{"compound": "Pd3In", "space_group": "Fm-3m", "method": "DFT-HSE06", "density of states within about 0.2 eV of the Fermi level [states/eV per atom]": 0.294, "mean Fermi velocity [10⁵ m/s]": 8.937}
{"compound": "La2Pd2Ag", "space_group": "Cmmm", "system": "-3% biaxial strain in the (001) plane", "method": "r²SCAN-L", "density of states within about 0.2 eV of the Fermi level [states/eV per atom]": 0.719}
{"compound": "Eu2PBr", "space_group": "R-3m", "system": "+2% uniaxial strain along [11-20]", "method": "DFT-r2SCAN", "remark": "doubtful: the average over energy may be far from the value at the Fermi level itself, and can even change the other way", "density of states within about 0.2 eV of the Fermi level [states/eV per atom]": 1.939}
{"compound": "V5Ru4Co", "space_group": "P4/mmm", "method": "DFT-PBEsol", "remark": "doubtful: the average over energy may be far from the value at the Fermi level itself, and can even change the other way", "density of states within about 0.2 eV of the Fermi level [states/eV per atom]": 1.339}
{"compound": "Fe2Co5Ni2Si", "space_group": "P4/mmm", "method": "PBEsol+SOC", "density of states within about 0.2 eV of the Fermi level [states/eV per atom]": 1.874}
{"compound": "YbGa2P2", "space_group": "P-3m1", "method": "WC", "density of states within about 0.2 eV of the Fermi level [states/eV per atom]": 0.366}
{"compound": "Ti6CuTe2", "space_group": "P-62m", "system": "on the lattice of Zr6CuTe2", "method": "DFT (LDA)", "density of states within about 0.2 eV of the Fermi level [states/eV per atom]": 1.123}
{"compound": "In2Se", "space_group": "P6_3/mmc", "method": "DFT-r2SCAN", "density of states within about 0.2 eV of the Fermi level [states/eV per atom]": 0.321}
{"compound": "Ta3W2Si3", "space_group": "Imm2", "method": "DFT-PBEsol", "density of states within about 0.2 eV of the Fermi level [states/eV per atom]": 0.414}
{"compound": "Y3Co2Sn4", "space_group": "P-6", "method": "DFT-HSE06", "density of states within about 0.2 eV of the Fermi level [states/eV per atom]": 0.211}
{"compound": "Hf4N3", "space_group": "C2/m", "method": "BEEF-vdW", "density of states within about 0.2 eV of the Fermi level [states/eV per atom]": 0.362}
{"compound": "TaNbW2C3", "space_group": "R3m", "method": "v2-sregTM", "density of states within about 0.2 eV of the Fermi level [states/eV per atom]": 0.443}
{"compound": "Mg4ScSe5", "space_group": "I4/mmm", "method": "DFT-HSE06", "density of states within about 0.2 eV of the Fermi level [states/eV per atom]": 0.170}
{"compound": "FeV2InN", "space_group": "P4/mmm", "method": "DFT-PBEsol", "density of states within about 0.2 eV of the Fermi level [states/eV per atom]": 0.897, "spin polarisation near the Fermi level [%]": -23.17, "shear modulus (Hill average) [GPa]": 94.97, "Young's modulus (Hill average) [GPa]": 247.0, "elastic constant C11 [GPa]": 371.9, "elastic constant C12 [GPa]": 141.9}
{"compound": "RhCo3Al4", "space_group": "P4/mmm", "system": "+2.25% uniaxial strain along [001], other dimensions held", "method": "SOGGA", "density of states within about 0.2 eV of the Fermi level [states/eV per atom]": 0.533, "energy relative to the unstrained cell [meV/atom]": 5.628, "uniaxial stress, positive in tension [GPa]": 6.673}
{"compound": "Cu2Sb-type MnAlGe", "space_group": "P4/nmm", "system": "-2.25% biaxial strain in the (001) plane", "method": "TM", "density of states within about 0.2 eV of the Fermi level [states/eV per atom]": 0.360, "spin polarisation near the Fermi level [%]": -2.50, "largest spin moment on one atom [μB]": 1.985, "measured": "unstrained MnAlGe (P4/nmm): ordered moment = 1.4 μB (powder, for Mn, neutron diffraction)"}
{"compound": "VMoSi3C5", "space_group": "P3m1", "method": "DFT-HSE06", "density of states within about 0.2 eV of the Fermi level [states/eV per atom]": 0.191}
{"compound": "K2TiN2", "space_group": "P-3m1", "system": "-1.2% biaxial strain in the (0001) plane", "method": "optB86b-vdW", "density of states within about 0.2 eV of the Fermi level [states/eV per atom]": 0.444}
{"compound": "Sc4CoPt3", "space_group": "Pmm2", "system": "on the lattice of Sc4CoNi3", "method": "DFT-r2SCAN", "density of states within about 0.2 eV of the Fermi level [states/eV per atom]": 0.731}
{"compound": "YbPd2", "space_group": "Fd-3m", "method": "r²SCAN-L", "density of states within about 0.2 eV of the Fermi level [states/eV per atom]": 0.572}
{"compound": "HfNiAgAl", "space_group": "F-43m", "method": "DFT-PBEsol", "density of states within about 0.2 eV of the Fermi level [states/eV per atom]": 0.476, "mean Fermi velocity [10⁵ m/s]": 3.116}
{"compound": "CaMg2La", "space_group": "Fm-3m", "method": "PBEsol+SOC", "density of states within about 0.2 eV of the Fermi level [states/eV per atom]": 0.992}
{"compound": "Zr2InN MAX phase", "system": "-0.5% uniaxial strain along [0001]", "method": "DFT (LDA)", "density of states within about 0.2 eV of the Fermi level [states/eV per atom]": 0.414}
{"compound": "IrNiCuAl", "space_group": "P4mm", "method": "vdW-DF-cx", "density of states within about 0.2 eV of the Fermi level [states/eV per atom]": 0.688, "mean Fermi velocity [10⁵ m/s]": 3.105}
{"compound": "CsNaLiNiO2", "space_group": "I-4m2", "method": "AM05", "density of states within about 0.2 eV of the Fermi level [states/eV per atom]": 0.766, "spin polarisation near the Fermi level [%]": -100, "largest spin moment on one atom [μB]": 0.758}
{"compound": "Co4CdIn3", "space_group": "P4/mmm", "system": "on the lattice of Co4ZnIn3", "method": "DFT-PBEsol", "density of states within about 0.2 eV of the Fermi level [states/eV per atom]": 0.578, "shear modulus (Hill average) [GPa]": 79.01, "Young's modulus (Hill average) [GPa]": 208.7, "elastic constant C11 [GPa]": 247.5, "elastic constant C12 [GPa]": 172.8, "elastic constant C13 [GPa]": 161.3}
{"compound": "Ru4NiAl5", "space_group": "C2/m", "system": "+3% uniaxial strain along [010]", "method": "DFT (LDA)", "density of states within about 0.2 eV of the Fermi level [states/eV per atom]": 0.527}
{"compound": "LaY2Co2B2O3", "space_group": "I4/mmm", "method": "DFT-PBEsol", "density of states within about 0.2 eV of the Fermi level [states/eV per atom]": 0.358}
{"compound": "HfTi2Te6", "space_group": "P-31m", "system": "+2.4% biaxial strain in the (0001) plane", "method": "TM", "remark": "doubtful: the average over energy may be far from the value at the Fermi level itself, and can even change the other way", "density of states within about 0.2 eV of the Fermi level [states/eV per atom]": 0.463}
{"compound": "La3ZnN", "space_group": "P4/mmm", "method": "DFT-r2SCAN", "density of states within about 0.2 eV of the Fermi level [states/eV per atom]": 0.881}
{"compound": "Pt4Ni5", "space_group": "I4/m", "method": "DFT-r2SCAN", "density of states within about 0.2 eV of the Fermi level [states/eV per atom]": 0.749, "spin polarisation near the Fermi level [%]": -59.05, "largest spin moment on one atom [μB]": 0.965}
{"compound": "Ni6AlTe2", "space_group": "I4mm", "method": "LAK", "density of states within about 0.2 eV of the Fermi level [states/eV per atom]": 0.592}